First-principles data

1. Nb₃V₂O₆ (P6₃/mcm, no. 193): r2SCAN+U volume per atom 11.1 Å^3/atom
2. carbon diselenide (CSe₂) (Cmce, no. 64): HSE06+D3 volume per atom 27.7 Å^3/atom
3. MoAlSi (P3112): DFT (PBEsol) volume per atom 14.1 Å^3/atom
4. Sr₃Ca₂Pt₄Zn₂P₆ (P3̄m1, no. 164): r2SCAN meta-GGA volume per atom 20.8 Å^3/atom
5. GaMoO₃ (P6₃/mmc, no. 194): r2SCAN+U volume per atom 11.2 Å^3/atom
6. BiInO₂ (P6₃/mmc, no. 194): r2SCAN+rVV10 volume per atom 16.6 Å^3/atom
7. Au₇InGa₃Rh₃O₁₄ (R3, no. 146): r2SCAN meta-GGA volume per atom 12.7 Å^3/atom
8. δ-Sb₂Te: r2SCAN+rVV10 volume per atom 31.8 Å^3/atom
9. dolomite-type MgSn(BO₃)₂: r2SCAN meta-GGA volume per atom 9.6 Å^3/atom; vs lab value: volume 9.55 Å³/atom (diffraction)
10. YAlGe (P63/mmc): r2SCAN meta-GGA volume per atom 20.8 Å^3/atom; vs lab value: YAlGe (Cmcm): volume 20.31 Å³/atom (diffraction)
11. Co₄Ni₈Ga (C2/m, no. 12): r2SCAN meta-GGA volume per atom 10.8 Å^3/atom
12. LaNiC (P4₂/mmc, no. 131): r2SCAN meta-GGA volume per atom 17.3 Å^3/atom
13. Sb5Te4 (P-3m1): vdW-DF-cx volume per atom 31.1 Å^3/atom
14. SrAcGaTiO₆ (P4/nmm, no. 129): PBE0 volume per atom 12.0 Å^3/atom
15. TiSn₃O₈ (Immm, no. 71): r2SCAN meta-GGA volume per atom 11.7 Å^3/atom
16. Ga3O4 (P2/m): r2SCAN meta-GGA volume per atom 12.5 Å^3/atom
17. CsZnInAs₂ (Pnma, no. 62): HSE06+D3 volume per atom 25.6 Å^3/atom
18. Pt₅Hf₄SnS₂₀ (C2/m, no. 12): r2SCAN+rVV10 volume per atom 20.9 Å^3/atom
19. Ge₂Mo₂N₅ (P6₃/mmc, no. 194): r2SCAN meta-GGA volume per atom 11.2 Å^3/atom
20. Mg3BiSb5 (R3m): r2SCAN+rVV10 volume per atom 31.1 Å^3/atom
21. CuBe2CoO4 (P-3m1): r2SCAN+U volume per atom 8.3 Å^3/atom
22. cadmium metatantalate (CdTa₂O₆) (Pnma, no. 62): r2SCAN meta-GGA volume per atom 12.3 Å^3/atom
23. Fe₂Pd (I4/mmm, no. 139): r2SCAN meta-GGA volume per atom 13.2 Å^3/atom
24. NiIr₃Ge₄ (Pm, no. 6): r2SCAN meta-GGA volume per atom 15.1 Å^3/atom